B4N2AsP (Pm), at 4.5 GPa by SevenNet-0 (machine-learned potential) (remark: doubtful: it relaxed to a cell whose proportions differ from the given one's by over 8%; without LO-TO splitting) -> top zone-centre optical mode 1103 cm^-1
TaRu3RhAl3 (Amm2) by GGA-PBEsol (remark: without LO-TO splitting) -> top zone-centre optical mode 340 cm^-1
WO3 (P-421m), -1.5% biaxial strain in the (001) plane by HSE (remark: without LO-TO splitting) -> top zone-centre optical mode 1109 cm^-1
MgSn3O4 (#38), strained +3% in shear between [010] and [100] by r²SCAN+rVV10 (remark: without LO-TO splitting) -> top zone-centre optical mode 588 cm^-1
TiHf2Mg (#123) by GGA-PBEsol (remark: without LO-TO splitting) -> top zone-centre optical mode 244 cm^-1
GaAg2LaS4 (#82) by r²SCAN (remark: without LO-TO splitting) -> top zone-centre optical mode 340 cm^-1
Mo2STe3 (P-3m1), -1% biaxial strain in the (0001) plane by BEEF-vdW (remark: without LO-TO splitting) -> top zone-centre optical mode 391 cm^-1
Hf3Te2 (I4/mmm) by rVV10 (remark: without LO-TO splitting) -> top zone-centre optical mode 163 cm^-1
SnCdCu2Se3Te (#8) by BEEF-vdW (remark: without LO-TO splitting) -> top zone-centre optical mode 202 cm^-1
CaHOF (#160), biaxially strained by -0.8% in the (0001) plane by HSE (remark: without LO-TO splitting) -> top zone-centre optical mode 3735 cm^-1
Ga3P2Sb (#8) by r²SCAN (remark: without LO-TO splitting) -> top zone-centre optical mode 367 cm^-1 [experiment: Ga3P2Sb (alloy, F-43m): highest zone-centre phonon = 335 cm⁻¹ (film, Raman scattering)]
Pt3Rh2La (#65) by MACE-MPA-0 (machine-learned potential) (remark: without LO-TO splitting) -> top zone-centre optical mode 212 cm^-1
Al4Zn2Y2SiGe (#38) by PET-OMat-S (machine-learned potential) (remark: without LO-TO splitting) -> top zone-centre optical mode 359 cm^-1
Ge2SSeTe2 (#6) by r²SCAN+rVV10 (remark: without LO-TO splitting) -> top zone-centre optical mode 296 cm^-1
ZnCd2MgS4 (#25) by PET-MAD-S 1.6+D3(BJ) (machine-learned potential) (remark: without LO-TO splitting) -> top zone-centre optical mode 360 cm^-1
Zn2N (#58) by PET-OMat-S (machine-learned potential) (remark: without LO-TO splitting) -> top zone-centre optical mode 358 cm^-1
CaCuIn2 (Cmcm), at 1 GPa by r²SCAN (remark: without LO-TO splitting) -> top zone-centre optical mode 191 cm^-1
K2RbOCl (#127) by SevenNet-l3i5 (machine-learned potential) (remark: without LO-TO splitting) -> top zone-centre optical mode 288 cm^-1
SnHf2S6 (#164), at 0.5 GPa by r²SCAN+D3(BJ) (remark: without LO-TO splitting) -> top zone-centre optical mode 366 cm^-1
InAu5 (#189) by PET-MAD-S 1.6 (machine-learned potential) (remark: without LO-TO splitting) -> top zone-centre optical mode 129 cm^-1
tetragonal rutile SnO2, -3% [001] uniaxial strain by GGA-PBEsol (remark: without LO-TO splitting) -> top zone-centre optical mode 740 cm^-1 [experiment: unstrained SnO2 (rutile, P42/mnm): highest zone-centre phonon = 777 cm⁻¹ (single crystal, B2g mode)]
AuCs3SeS (#161) by PET-OMAD-S (machine-learned potential) (remark: without LO-TO splitting) -> top zone-centre optical mode 329 cm^-1
TlGaMgSe2Te2 (#5), strained +4.5% in shear between [001] and [010] by PET-MAD-S 1.6 (machine-learned potential) (remark: without LO-TO splitting) -> top zone-centre optical mode 266 cm^-1
Zr2InN (R-3m) by GGA-PBEsol (remark: without LO-TO splitting) -> top zone-centre optical mode 527 cm^-1